We ran r²SCAN+rVV10 on GaGeSe₃ in P-31m and found that its magnetization M is 0.00 μ_B/atom. When Mo₂TeSe₃ in P3m1 is calculated with HSE06+D3, the calculated bandgap energy is 0.93 eV. As measured, Mo2TeSe3 (alloy, P63/mmc) has an optical gap of 1.42 eV (1 layer, photoluminescence peak). When infinite-layer CuSrO₂ in P4/mmm is calculated with r²SCAN+U, the volume per atom is 13.2 Å³ per atom. When Y27GeN26 in Fm-3m is calculated with r²SCANh, the ΔE_f is -1.85 eV per atom. We ran HSEsol on InYTe₂ in R-3m and found that its calculated bandgap energy is 0.14 eV. We ran r²SCAN on an isolated Al solute atom in Zr₆ScN₈ in Fm-3m and found that its solution energy of Al relative to its pure element is -1.84 eV, its enthalpy of solution of Al at saturation is 0.45 eV and its ΔV_rel(Al) is -4.3 Å³. When NbPr₃O₄I₆ in P6₃/m is calculated with r²SCAN+rVV10, the ΔE_f is -2.38 eV per atom. When mercury on the germanium site in Ge₃Si₁₃ in P1 is calculated with r²SCAN, against HSE06's band edges, the energy of the defect's acceptor level (E_VBM = 0) is 0.23 eV and the min(E_T − E_V, E_C − E_T) for the deepest defect level is 0.24 eV. We ran r²SCAN on the (114) surface of MgCu2Ge2 in I4/mmm and found that its specific surface energy is 0.79 J/m². When the (010) surface of Co₆Fe in C2/m is calculated with RPBE, the N adsorption energy (RPBE) is -0.39 eV. When the (112) surface of IrFeSr₂O₆ in P-1 is calculated with r²SCAN, the specific surface energy is 1.25 J/m². We ran r²SCAN on Fe₈Cu₁₆GeSi₇Se₃₂ in C2 and found that its incompressibility is 71 GPa.